Simulation summary

Within DFT (PBEsol), B3 AlAs (-1.5% equibiaxial strain in (001)) is found to have a volume of 22.6 Å³ per atom. As measured, unstrained AlAs (F-43m) has a volume of 22.67 Å³/atom (diffraction).
Within PBE+D3(BJ), HfPtS2Se2 in Pm (-1% uniaxial strain along [010]) is found to have a volume of 20.9 Å³ per atom.
Within DFT-LDA, LaIrGe$_3$ in I4mm, no. 107 (at p = 6 GPa) is found to have a volume of 18.3 Å³ per atom.
SrPdO$_2$ in P4/mmm, no. 123 was studied in r2SCAN meta-GGA, where its volume equals 14.2 Å³ per atom.
Within PET-OMAD-S (machine-learned potential), TiW$_4$Ru$_5$ in P4/mmm, no. 123 is found to have a volume of 14.4 Å³ per atom.
Mo$_3$Ir$_3$Ge$_2$Si in P$\bar{6}$, no. 174 was studied in PET-OMat-S (machine-learned potential), where its volume equals 15.0 Å³ per atom.
Within AM05, Nb2Mo2Ge3Si5 in Amm2 is found to have a volume of 14.3 Å³ per atom.
Within PET-OMAD-S (machine-learned potential), Al6AsP2Sb3 in Cm (-1.6% uniaxial strain along [001]) is found to have a volume of 24.8 Å³ per atom.
Ba$_5$Fe$_2$SbO$_{10}$ in I4/mmm, no. 139 was studied in PBE+U, where its volume equals 16.8 Å³ per atom.
NiAl in R$\bar{3}$m, no. 166 was studied in DFT (PBE), where its volume equals 13.1 Å³ per atom. As measured, NiAl (Pm-3m) has a volume of 11.96 Å³/atom (diffraction).
orthorhombic tridymite (SiO$_2$) in C222$_1$, no. 20 (+1.5% equibiaxial strain in (001)) was studied in non-SCC DFTB (tight binding), where its volume equals 14.3 Å³ per atom. Measurements on unstrained SiO2 (C2221) find a volume of 15.08 Å³/atom (diffraction).
Within MACE-MPA-0 (machine-learned potential), zircon-type ScPO4 in I41/amd is found to have a volume of 10.9 Å³ per atom. In experiments on ScPO4 (I41/amd), the volume is 10.50 Å³/atom (diffraction).
Pb$_4$SnS$_4$Se in R3m, no. 160 (-1.6% equibiaxial strain in (11$\bar{2}$0)) was studied in SevenNet-l3i5 (machine-learned potential), where its volume equals 26.8 Å³ per atom.
rock-salt TiN in Fm-3m was studied in TPSS, where its volume equals 9.6 Å³ per atom. In the lab, it shows a volume of 9.49 Å³/atom (diffraction).
InLiO in P4/mmm, no. 123 (-1.6% equibiaxial strain in (110)) was studied in PET-MAD-S 1.6 (machine-learned potential), where its volume equals 13.2 Å³ per atom.
MgTa$_2$O$_6$ in P4$_2$/mnm, no. 136 (+1.6% [001] uniaxial strain) was studied in DFT (PBEsol), where its volume equals 11.5 Å³ per atom. In the lab, unstrained MgTa2O6 (P42/mnm) shows a volume of 11.38 Å³/atom (diffraction).
SrSi2 in P4332 was studied in rVV10, where its volume equals 23.8 Å³ per atom. Experimentally, it has a volume of 23.26 Å³/atom (diffraction).
Within DFT (PBEsol), Hf$_2$ZrTiO$_8$ in Cmmm, no. 65 is found to have a volume of 11.9 Å³ per atom.
Within DFT (PBE), BaCdOSe in Pm, no. 6 is found to have a volume of 24.9 Å³ per atom.
Within PBE+D3(BJ), GaBNP in P$\bar{6}$m2, no. 187 is found to have a volume of 14.9 Å³ per atom.
Within DFT (PBE), Ba$_2$ZnOsO$_6$ in Fm$\bar{3}$m, no. 225 is found to have a volume of 13.6 Å³ per atom.
Within PBE+D3(BJ), TaWS$_2$Se$_2$ in P3m1, no. 156 (at p = 2 GPa) is found to have a volume of 18.7 Å³ per atom.
Within DFT (PBEsol), Ba$_4$HfO$_6$ in R$\bar{3}$c, no. 167 (+1.5% [0001] uniaxial strain) is found to have a volume of 18.1 Å³ per atom.
Within rev-vdW-DF2, Li5PS4Cl2 in Amm2 (-0.75% uniaxial strain along [010]) is found to have a volume of 18.4 Å³ per atom.
Within r2SCAN meta-GGA, marcasite FeTe$_2$ in Pnnm, no. 58 is found to have a volume of 21.1 Å³ per atom. Experimentally, it has a volume of 21.44 Å³/atom (diffraction).
Within DFT-LDA, CoNi2Si6 in Immm (-1% biaxial strain in the (001) plane) is found to have a volume of 12.4 Å³ per atom.
CdMnC$_2$O$_6$ in R$\bar{3}$, no. 148 was studied in PBE+U, where its volume equals 11.4 Å³ per atom.
SnPtSe$_4$ in P$\bar{3}$m1, no. 164 was studied in rVV10, where its volume equals 24.2 Å³ per atom.
zincblende CdS in F$\bar{4}$3m, no. 216 was studied in DFT (PBE), where its volume equals 26.1 Å³ per atom. When CdS (F-43m) is measured, the volume is 24.81 Å³/atom (diffraction).
BaSrTi$_2$O$_6$ in Amm2, no. 38 was studied in DFT-LDA, where its volume equals 11.8 Å³ per atom.
Pd2Ni6Ge7Si in Pm (-1% biaxial strain in the (001) plane) was studied in r2SCAN meta-GGA, where its volume equals 13.7 Å³ per atom.
Within SevenNet-l3i5 (machine-learned potential), RhCoPt$_2$ in C2/m, no. 12 (+1% [001] uniaxial strain) is found to have a volume of 14.5 Å³ per atom.